First-principles data

compound	space group	system	measured	method	result
ZrTaSnSe6	P3m1	-0.5% uniaxial strain along [11-20]	-	r2SCAN+D3(BJ)	lattice constant a 3.701 Å; lattice constant c 18.63 Å; density 6.520 g/cm³; mean distance to the nearest neighbour 2.659 Å; shortest distance from Ta to its first shell of neighbours 2.632 Å; longest distance from Ta to its first shell of neighbours 2.636 Å
tetragonal Mo1 Ni1	P4/mmm	-	-	DFT (PBE)	lattice constant a 2.634 Å; lattice constant c 3.804 Å; density 9.728 g/cm³; mean distance to the nearest neighbour 2.634 Å
monoclinic Cu1 F4 Na2	P2₁/c	biaxial ε_∥ = +0.75%, (100) plane	Cu1 F4 Na2 (P21/c): a = 3.267 Å (single crystal, single-crystal X-ray diffraction, on the paper's own axes)	DFT (PBEsol)	lattice constant a 3.282 Å; lattice constant b 9.285 Å; lattice constant c 5.673 Å; density 3.569 g/cm³; mean distance to the nearest neighbour 2.018 Å; shortest distance from F to its first shell of neighbours 1.905 Å
cubic pyrochlore calcium pyrotantalate	-	biaxial ε_∥ = -0.75%, (111) plane	unstrained Ca2Ta2O7 (pyrochlore, Fd-3m): a = 10.42 Å	DFT (PBEsol)	lattice constant a 10.39 Å; density 6.571 g/cm³; mean distance to the nearest neighbour 2.044 Å; shortest distance from O to its first shell of neighbours 1.964 Å; longest distance from O to its first shell of neighbours 2.257 Å; strain normal to the (111) plane 0.407 %
monoclinic Se8 Si1 Ti3	C2/m	biaxial ε_∥ = -2.4%, (100) plane	-	DFT (PBEsol)	lattice constant a 11.32 Å; lattice constant b 6.959 Å; lattice constant c 6.114 Å; density 5.542 g/cm³; mean distance to the nearest neighbour 2.462 Å; shortest distance from Ti to its first shell of neighbours 2.455 Å
β-disodium disulfide	-	biaxial ε_∥ = -1.5%, (112̄0) plane	unstrained NaS (β, Li2O2 type, P63/mmc): a = 4.494, c = 10.228 Å (X-ray diffraction), density 2.05 g/cm³	DFT (PBEsol)	lattice constant a 4.417 Å; lattice constant c 9.886 Å; density 2.162 g/cm³; mean distance to the nearest neighbour 2.498 Å; shortest distance from S to its first shell of neighbours 2.156 Å; longest distance from S to its first shell of neighbours 2.156 Å
orthorhombic Cd1 Fe1 O7 Ta2	Ima2	-	-	PBE+U	lattice constant a 7.375 Å; lattice constant b 10.44 Å; lattice constant c 7.439 Å
HfWTi2Si4	Pm	-1.5% biaxial strain in the (001) plane	-	DFT (PBEsol)	lattice constant a 4.918 Å; lattice constant b 3.628 Å; lattice constant c 6.560 Å; density 8.091 g/cm³; mean distance to the nearest neighbour 2.455 Å; shortest distance from Hf to its first shell of neighbours 2.576 Å
orthorhombic As2 Ga2 In3 P3	Imm2	-	-	DFT (PBEsol)	lattice constant a 4.078 Å; lattice constant b 4.089 Å; lattice constant c 29.05 Å; density 4.981 g/cm³; mean distance to the nearest neighbour 2.475 Å; shortest distance from In to its first shell of neighbours 2.536 Å
orthorhombic Ge6 Hf1 Mn2 Zr2	Pmmn	-	-	DFT (PBE)	lattice constant a 5.365 Å; lattice constant b 7.940 Å; lattice constant c 8.789 Å
rhombohedral C3 Ge2	R3m	biaxial ε_∥ = -3%, (0001) plane	-	rVV10	lattice constant a 2.835 Å; lattice constant c 47.58 Å; density 5.452 g/cm³; mean distance to the nearest neighbour 1.794 Å; shortest distance from Ge to its first shell of neighbours 1.854 Å; longest distance from Ge to its first shell of neighbours 2.549 Å
Sr2VAl3O8	P21	-	-	PBE+U	lattice constant a 5.349 Å; lattice constant b 8.997 Å; lattice constant c 8.576 Å; β of the conventional cell 94.20 °